First-principles data

Na2AgTlF6 (R3, #146), -2% biaxial strain in the (11-20) plane
functional: DFT-HSE06
computed energy gap: 2.91 eV

Ni2Co3Ru5 (Amm2, #38), Amm2 order with 30% unlike pairs
functional: OFR2
magnetic moment per atom: 0.61 μB per atom

In3Ga3P5As (P3m1, #156)
functional: optB88-vdW
remark: doubtful: it includes the strain energy of another functional's geometry
formation energy: -0.27 eV per atom

TeAsCl (C2/m, #12)
functional: HSE06+D3
⟨d⟩ from the Cl site to its 2 NNs: 2.750 angstrom

Sc2Hf5ZrN8 (I4/mmm), at 4 GPa
functional: DFT-r2SCAN
length of lattice vector a: 6.356 angstrom
cell parameter along the c axis: 8.988 angstrom
D_calc: 10.84 g/cc
average nearest-neighbor distance: 2.234 angstrom
d_min(Sc–first shell): 2.247 angstrom
distance from Sc to its farthest first-shell neighbor: 2.248 angstrom

TlYbBr3 (Pm-3m, #221), on the lattice of CsYbBr3
functional: DFT-PBEsol
remark: 4f levels left out
VRH shear modulus G: 10.72 GPa
E_Hill: 27.73 GPa
elastic tensor component C11: 54.11 GPa
elastic tensor component C12: 6.56 GPa
elastic tensor component C44: 5.87 GPa

Sr2Pt4Ga3Al (P-4m2, #115), +2% uniaxial strain along [001]
functional: DFT (LDA)
density of electronic states g(E) within roughly 0.2 eV on either side of the Fermi level: 0.481 states/eV per atom

Pd5CuCd4 (P4/mmm, #123), +4.5% uniaxial strain along [110], other dimensions held
functional: DFT-PBEsol
density of electronic states g(E) within roughly 0.2 eV on either side of the Fermi level: 0.285 states/eV per atom
E_strain: 19.25 meV atom⁻¹
uniaxial stress (+ tensile, − compressive): 8.264 GPa

C16H20Te2 (P-1, #2)
functional: v2-sregTM
computed min. direct gap: 2.195 eV

BeAg2GeTe4 (Ama2)
functional: DFT-r2SCAN
average volume per atom: 29.0 Å³ per atom

K2HgSiTe4 (I-42m), +0.75% uniaxial strain along [001]
functional: mBJ
hole effective mass mh* harmonically averaged over directions: 0.951 m0

Cd3SbCl3 (Pm, #6)
functional: PBEsol+D3(BJ)
hole effective mass mh* harmonically averaged over directions: 0.213 m0

C4Cl3CoO4Ge (R3, #146)
functional: SevenNet-l3i5+D3(BJ) (machine-learned potential)
remark: without LO-TO splitting
highest optical phonon frequency at Γ: 2107 1/cm

Ti6In2N (P-3m1, #164), at 3 GPa
functional: DFT-r2SCAN
length of lattice vector a: 5.883 angstrom
cell parameter along the c axis: 4.765 angstrom
D_calc: 6.173 g/cc
average nearest-neighbor distance: 2.263 angstrom
d_min(Ti–first shell): 2.072 angstrom
distance from Ti to its farthest first-shell neighbor: 2.072 angstrom

Hg2MnPN4 (Fmm2, #42)
functional: WC
magnetic moment per atom: 0.00 μB per atom

Heusler TiCo2Sn, +3% biaxial strain in the (110) plane
functional: DFT-PBEsol
D_calc: 8.428 g/cc
average nearest-neighbor distance: 2.578 angstrom
d_min(Ti–first shell): 2.570 angstrom
distance from Ti to its farthest first-shell neighbor: 2.693 angstrom
out-of-plane strain ε⊥ for the (110) orientation: -2.351 %
measured: unstrained TiCo2Sn (AlCu2Mn type, Fm-3m): density 8.49 g/cm³ (X-ray density)

LiTaO2 (P6_3/mmc, #194)
functional: DFT-PBEsol
formation energy: -2.49 eV per atom

LiRuSe3 (R-3, #148)
functional: SevenNet-l3i5 (machine-learned potential)
lowest zone-centre optic mode frequency (negative when imaginary): 51.46 1/cm

NpAl3 (Pm-3m), +3% uniaxial strain along [110]
functional: SCAN+rVV10
remark: not the ground state
density of electronic states g(E) within roughly 0.2 eV on either side of the Fermi level: 2.126 states/eV per atom
average electron speed at the Fermi level: 1.225 10⁵ m/s
spin polarisation in the vicinity of the Fermi level: 77.64 %
maximum site-projected spin moment: 3.831 Bohr magnetons
E_strain: 8.140 meV atom⁻¹
uniaxial stress (+ tensile, − compressive): 4.472 GPa
measured: NpAl3 (Pm-3m): ordered moment 1.3 μB (for Np, roughly, at a low temperature, by neutron diffraction and Mössbauer spectroscopy, on a polycrystal)

Na2HgGeS4 (I-42m, #121)
functional: DFT-HSE06
computed energy gap: 2.28 eV

Sr2CuPd3P4 (P-4m2, #115), +3% biaxial strain in the (001) plane
functional: DFT-PBEsol
remark: doubtful
density of electronic states g(E) within roughly 0.2 eV on either side of the Fermi level: 0.401 states/eV per atom
E_strain: 13.75 meV atom⁻¹

Li2Y2SiS6 (Cc, #9)
functional: DFT-HSE06
⟨d⟩ from the Y site to its 4 NNs: 2.690 angstrom

Nb2WRe5 (Imm2)
functional: MACE-MPA-0 (machine-learned potential)
average volume per atom: 15.8 Å³ per atom

Ti2PtSe6 (C2/m, #12)
functional: rVV10
density of electronic states g(E) within roughly 0.2 eV on either side of the Fermi level: 0.210 states/eV per atom

carbon dioxide (R-3m, #166), at 1 GPa
functional: r2SCAN+D3(BJ)
lowest photon energy hν with α ≥ 10 μm⁻¹: 8.402 eV
reflectivity R(λ = 589 nm): 5.176 %
n(589 nm): 1.589
extinction coefficient k at 589 nm: 0.000
n(193 nm): 1.829
extinction coefficient k at 193 nm: 0.000
measured: CO2 (cubic) at ambient pressure: refractive index 1.4 (at 589 nm, solid CO2)

Zn2LaAuTe4 (P2/m, #10)
functional: vdW-DF2
density of electronic states g(E) within roughly 0.2 eV on either side of the Fermi level: 0.164 states/eV per atom

C2H5N7O4 (P21/c), at 0.5 GPa
functional: r2SCAN+D3(BJ)
average volume per atom: 8.9 Å³ per atom
measured: C2H5N7O4 (P21/c) at ambient pressure: volume 9.37 Å³/atom (153 K, diffraction)

NpSn3 (P4/mmm, #123), +1.5% biaxial strain in the (100) plane, other dimensions held
functional: MGGAC
computed energy gap: 0.00 eV
measured: unstrained NpSn3 (Pm-3m): band gap 0 eV (a metal, no gap)

FeP2S4 (C2/m, #12)
functional: DFT-PBEsol
⟨d⟩ from the P site to its 6 NNs: 2.621 angstrom

Sc2CoSn (P4/mmm, #123)
functional: DFT-PBEsol
D_calc: 6.061 g/cc
average nearest-neighbor distance: 2.798 angstrom
length of lattice vector a: 3.153 angstrom
cell parameter along the c axis: 7.374 angstrom
⟨d⟩ from the Sn site to its 14 NNs: 3.210 angstrom

ZrNbO4 (R-3m, #166), +1% uniaxial strain along [0001]
functional: DFT-PBEsol
density of electronic states g(E) within roughly 0.2 eV on either side of the Fermi level: 1.014 states/eV per atom
E_strain: 0.438 meV atom⁻¹
uniaxial stress (+ tensile, − compressive): 1.048 GPa

CsPbH (P21/m)
functional: PET-MAD-S 1.6 (machine-learned potential)
average volume per atom: 35.9 Å³ per atom